{"formula": "rhombohedral aluminum gallium nitride AlGaN2", "sg": "R3m", "case": "-1.6% biaxial strain in the (0001) plane", "xc": "DFT-r2SCAN", "lattice parameter a [angstrom]": 3.085, "unit-cell parameter c [angstrom]": 30.93, "theoretical density [g/cm³]": 4.874, "mean nearest-neighbour (NN) spacing [angstrom]": 1.895, "shortest N–X distance (X in the first shell) [angstrom]": 1.879, "longest N bond length in the first coordination shell [angstrom]": 1.953}
{"formula": "trigonal ScTlGeCl6", "sg": "P312", "xc": "DFT-r2SCAN", "lattice parameter a [angstrom]": 6.744, "unit-cell parameter c [angstrom]": 6.910, "theoretical density [g/cm³]": 3.263, "mean nearest-neighbour (NN) spacing [angstrom]": 2.597}
{"formula": "cubic intermetallic LiYAuAl", "sg": "F-43m", "xc": "DFT-r2SCAN", "lattice parameter a [angstrom]": 6.658, "theoretical density [g/cm³]": 7.197, "mean nearest-neighbour (NN) spacing [angstrom]": 2.883}
{"formula": "trigonal Sn2GeSi", "sg": "P3m1", "case": "+0.75% biaxial strain in the (11-20) plane", "xc": "DFT-r2SCAN", "lattice parameter a [angstrom]": 4.263, "unit-cell parameter c [angstrom]": 7.213, "theoretical density [g/cm³]": 4.979, "mean nearest-neighbour (NN) spacing [angstrom]": 2.595, "shortest Sn–X distance (X in the first shell) [angstrom]": 2.613, "longest Sn bond length in the first coordination shell [angstrom]": 2.743}
{"formula": "rhombohedral Zn2SiGeSe6", "sg": "R3", "case": "-1.5% uniaxial strain along [0001]", "xc": "r2SCAN+D3(BJ)", "lattice parameter a [angstrom]": 6.371, "unit-cell parameter c [angstrom]": 18.40, "theoretical density [g/cm³]": 5.431, "mean nearest-neighbour (NN) spacing [angstrom]": 2.398, "shortest Si–X distance (X in the first shell) [angstrom]": 2.467, "longest Si bond length in the first coordination shell [angstrom]": 2.474}
{"formula": "monoclinic Ag2BrI3", "sg": "Pm", "xc": "r2SCAN+D3(BJ)", "lattice parameter a [angstrom]": 7.373, "cell length b [angstrom]": 3.934, "unit-cell parameter c [angstrom]": 7.593, "theoretical density [g/cm³]": 5.759, "mean nearest-neighbour (NN) spacing [angstrom]": 2.732, "mean I–neighbor distance (2 nearest neighbors) [angstrom]": 2.772}
{"formula": "wurtzite CdSe", "sg": "P63mc", "xc": "DFT-HSE06", "lattice parameter a [angstrom]": 4.348, "unit-cell parameter c [angstrom]": 7.088, "theoretical density [g/cm³]": 5.478, "mean nearest-neighbour (NN) spacing [angstrom]": 2.659, "shortest Cd–X distance (X in the first shell) [angstrom]": 2.659, "longest Cd bond length in the first coordination shell [angstrom]": 2.665, "observed": "a = 4.299, c = 7.015 Å (300 K), density 5.68 g/cm³ (hexagonal, single crystal, 293 K)"}
{"formula": "cubic niobium oxide NbO", "sg": "Pm-3m", "xc": "DFT-r2SCAN", "lattice parameter a [angstrom]": 4.218, "theoretical density [g/cm³]": 7.229, "mean nearest-neighbour (NN) spacing [angstrom]": 2.109, "observed": "a = 4.211 Å (cubic), density 7.27 g/cm³ (NaCl-related)"}
{"formula": "rhombohedral HgBe3S3Se", "sg": "R3m", "case": "+2% uniaxial strain along [11-20]", "xc": "DFT-r2SCAN", "lattice parameter a [angstrom]": 3.643, "unit-cell parameter c [angstrom]": 36.68, "theoretical density [g/cm³]": 4.698, "mean nearest-neighbour (NN) spacing [angstrom]": 2.146, "shortest S–X distance (X in the first shell) [angstrom]": 2.057, "longest S bond length in the first coordination shell [angstrom]": 2.234}
{"formula": "monoclinic PS", "sg": "C2/c", "case": "at 1 GPa", "xc": "HSE06+D3", "lattice parameter a [angstrom]": 9.669, "cell length b [angstrom]": 8.778, "unit-cell parameter c [angstrom]": 8.693, "theoretical density [g/cm³]": 2.336, "mean nearest-neighbour (NN) spacing [angstrom]": 2.093, "shortest P–X distance (X in the first shell) [angstrom]": 2.090, "observed": "PS (α, C2/c) at ambient pressure: density 2.22 g/cm³ (290 K, monoclinic); PS (C2/c): a = 9.771, b = 9.047, c = 8.746 Å (X-ray diffraction, on the paper's own axes)"}
{"formula": "tetragonal SiTe2", "sg": "I-42d", "case": "+1.6% uniaxial strain along [001]", "xc": "DFT-r2SCAN", "lattice parameter a [angstrom]": 6.423, "unit-cell parameter c [angstrom]": 10.06, "theoretical density [g/cm³]": 4.534, "mean nearest-neighbour (NN) spacing [angstrom]": 2.530, "shortest Si–X distance (X in the first shell) [angstrom]": 2.530, "longest Si bond length in the first coordination shell [angstrom]": 2.530, "observed": "unstrained SiTe2 (phase not stated): density 4.39 g/cm³"}
{"formula": "orthorhombic niobium zirconium carbide NbZr2C", "sg": "Cmcm", "case": "+2% biaxial strain in the (010) plane", "xc": "DFT-PBEsol", "lattice parameter a [angstrom]": 3.200, "cell length b [angstrom]": 10.75, "unit-cell parameter c [angstrom]": 7.728, "theoretical density [g/cm³]": 7.181, "mean nearest-neighbour (NN) spacing [angstrom]": 2.358, "shortest C–X distance (X in the first shell) [angstrom]": 2.203}
{"formula": "BeGaAlSe4", "sg": "I-4", "case": "+1.6% biaxial strain in the (001) plane", "xc": "DFT-HSE06", "lattice parameter a [angstrom]": 5.519, "unit-cell parameter c [angstrom]": 10.52, "theoretical density [g/cm³]": 4.370, "mean nearest-neighbour (NN) spacing [angstrom]": 2.298, "shortest Al–X distance (X in the first shell) [angstrom]": 2.415, "longest Al bond length in the first coordination shell [angstrom]": 2.415}
{"formula": "monoclinic lead tin mercury sulfide Pb2Sn3HgS6", "sg": "Cm", "xc": "DFT-r2SCAN", "lattice parameter a [angstrom]": 18.13, "cell length b [angstrom]": 4.136, "unit-cell parameter c [angstrom]": 8.754, "theoretical density [g/cm³]": 6.198, "mean nearest-neighbour (NN) spacing [angstrom]": 2.665, "angle between the a and c axes of the conventional cell [°]": 108.3}
{"formula": "TlSeO3F", "sg": "P21/m", "xc": "DFT-r2SCAN", "lattice parameter a [angstrom]": 4.448, "cell length b [angstrom]": 7.076, "unit-cell parameter c [angstrom]": 6.274, "theoretical density [g/cm³]": 5.981, "mean nearest-neighbour (NN) spacing [angstrom]": 1.875, "angle between the a and c axes of the conventional cell [°]": 99.87}
{"formula": "SrCaMgAsSb", "sg": "Cmc21", "xc": "DFT-r2SCAN", "lattice parameter a [angstrom]": 4.500, "cell length b [angstrom]": 17.17, "unit-cell parameter c [angstrom]": 7.684, "theoretical density [g/cm³]": 3.902, "mean nearest-neighbour (NN) spacing [angstrom]": 2.864}